Crystal & Symmetry & System & Theory & Remark & Result & experiment \\
\hline
ordered Ge$_{2.5}$Si$_{0.5}$N$_{4}$ & Pm & Sb$_\text{Ge}$ defect (site 2 of 5), sublattice concentration 1/10 & GGA-PBEsol & - & lattice constant a 8.069 Å; lattice constant b 3.099 Å; lattice constant c 7.926 Å; mean distance from the doped site to its 4 nearest neighbours 2.048 Å; change in volume per atom 2.299 % & - \\
corundum-type Ga$_{2}$O$_{3}$ & - & Cd$_\text{Ga}$ defect, with 25% cadmium & GGA-PBEsol & - & net spin moment of the cell 1 μB; largest spin moment on one atom 0.166 μB & - \\
Cu$_{3}$BiSe$_{2}$O$_{8}$Cl & Pmmn & neutral Cu$_\text{Se}$ defect, 30-atom supercell & PBE+D3(BJ) & - & mean outward shift of the defect site's first shell of neighbours 0.220 Å; largest shift of a host atom 0.359 Å & - \\
wurtzite CdTe & - & (11$\bar{2}$0)-oriented surface, film 9.2 angstroms in thickness & SCAN & doubtful: it includes the strain energy of another functional's geometry & surface energy 0.2 J/m2 & - \\
FePt$_{2}$Hg & P4/mmm & neutral V$_\text{Hg}$ defect, 32-atom cell, μ$_{i}$ = μ$_{i}$(pure element) & r²SCAN & doubtful: it includes the strain energy of another functional's geometry & formation energy 0.0 eV & - \\
B2 NiAl & Pm-3m & - & GGA-PBEsol & - & density of states within about 0.4 eV of the Fermi level 0.430 states/eV per atom & - \\
zinc-blende BeS & F$\bar{4}$3m & - & GW (G0W0 from PBE) & - & computed band gap 4.3 eV & band gap = 5.5 eV \\
Sn$_{3}$S$_{3}$TeSe$_{2}$ & - & free-standing 2D crystal & PBE+D3(BJ) & doubtful: it includes the strain energy of another functional's geometry & formation energy -0.3 eV/atom & - \\
YFeCoB$_{2}$ & I$\bar{4}$m2 & - & r²SCAN & - & density of states within about 0.4 eV of the Fermi level 0.456 states/eV per atom & - \\
Si$_{7}$C$_{5}$Ge$_{2}$ & P1 & - & GGA-PBE & - & lattice constant a 3.214 Å; lattice constant b 5.799 Å; lattice constant c 10.17 Å & - \\
Tl$_{2}$SiF$_{6}$ & Fm$\bar{3}$m & Zn$_\text{Tl}$ defect, sublattice concentration 1/8 & PBE0@PBE & - & computed widest gap near the Fermi level 3.026 eV; computed gap between filled and empty levels 2.657 eV; net spin moment of the cell 1 μB; largest spin moment on one atom 0.442 μB & - \\
CdS & I$\bar{4}$m2 & neutral V$_\text{Cd}$ defect, 32-atom supercell at -0.5% equibiaxial strain parallel to (001), S-rich growth conditions & GGA-PBE & - & formation energy 2.8 eV & - \\
ZrTaIr2Si2 & Pmn21 & (100) surface, 3.9 Å film & r²SCAN & - & work function 4.1 eV & - \\
CaF2-type CoSi$_{2}$ & - & (111)-oriented surface, film 9.2 angstroms in thickness & WC & - & density of states within about 0.2 eV of the Fermi level 0.647 states/eV per atom & - \\
ordered AlSe$_{0.75}$S$_{0.25}$ & P3m1 & Sn$_\text{Al}$ defect (site 4 of 4), with 25% tin & PBE+D3(BJ) & - & lattice constant a 3.689 Å; lattice constant c 16.30 Å; mean distance from the doped site to its 4 nearest neighbours 2.660 Å; change in volume per atom 0.928 % & - \\
CoAuSi$_{4}$ & R$\bar{3}$m & (11$\bar{2}$0)-oriented surface, film 7.8 angstroms in thickness & GGA-PBE & - & work function 4.9 eV & - \\
BiInI2Br4 & P1 & sheet, 1 layer & rVV10 & - & mean distance to the nearest neighbour 2.832 Å; height between the outermost atoms 3.679 Å; lattice constant a 7.212 Å; lattice constant b 12.37 Å & - \\
Ta2VC3 & Immm & (010) surface, 8.7 Å film & GGA-PBE & - & work function 3.9 eV & - \\
Sc$_{3}$Cd & P6$_{3}$/mmc & (0001)-oriented surface, film 15.6 angstroms in thickness & WC & - & work function 3.7 eV & - \\
Ga$_{2}$AlP$_{2}$As & Cm & (010)-oriented surface, film 5.9 angstroms in thickness & GGA-PBEsol & - & surface energy 0.9 J/m2 & - \\
CaMgO$_{4}$ & P2$_{1}$/c & - & GGA-PBE & doubtful: it includes the strain energy of another functional's geometry & formation energy -1.7 eV/atom & - \\
Li$_{3}$AuH$_{4}$O$_{4}$ & Cm & free-standing 2D crystal, 1-layer-thick film & rSCAN & doubtful & ionization potential 4.0 eV & - \\
Li$_{2}$CdPb & Fm$\bar{3}$m & Mg$_\text{Cd}$ defect, sublattice concentration 1/8 & GGA-PBEsol & doubtful & substitution energy 0.0 eV & - \\
hexagonal GaTe & P63/mmc & - & GGA-PBE & doubtful: the gap is so narrow that the bands may be crossed or inverted & computed smallest direct gap 0.585 eV & GaTe (P63/mmc): smallest direct gap = 1.45 eV (film, optical transmission) \\
ordered Mg$_{0.5}$Hg$_{0.5}$S & R3m & (11$\bar{2}$0)-oriented surface, film 8.1 angstroms in thickness & WC & - & ionization potential 6.0 eV & - \\
MoB$_{2}$ & P6$_{3}$/mmc & neutral V$_\text{B}$ defect (site 3 of 3), 48-atom supercell & GGA-PBE & - & mean outward shift of the defect site's first shell of neighbours -0.067 Å; largest shift of a host atom 0.067 Å & - \\
Mg3MnTe4 & P-4m2 & neutral H interstitial, 32-atom cell & DFT-LDA & - & largest shift of a host atom 0.278 Å & - \\
Mg7ZnS8 & Cmmm & Ag substituting for Mg (site 1 of 4), 1 in 21 & HSE & - & computed widest gap near the Fermi level 1.728 eV; computed gap between filled and empty levels 0.712 eV; net spin moment of the cell 1 μB; largest spin moment on one atom 0.239 μB & - \\
MgTe & Fm-3m & (001) surface, 14.9 Å film & TPSS & - & ionization potential 5.0 eV & - \\
Na$_{9}$Sb$_{2}$P & Immm & - & GGA-PBEsol & - & bulk modulus 23 GPa & - \\
ordered MoSe$_{0.5}$Te$_{1.5}$ & P$\bar{3}$m1 & neutral V$_\text{Te}$ defect (site 2 of 3), 36-atom cell, μ$_{i}$ = μ$_{i}$(pure element) & GGA-PBE & doubtful: it includes the strain energy of another functional's geometry & formation energy 2.2 eV & - \\
In$_{3}$Ga$_{3}$Se$_{4}$Te$_{2}$ & Cm & free-standing 2D crystal, 2L & HSE06@PBE & doubtful & ionization potential 5.6 eV & - \\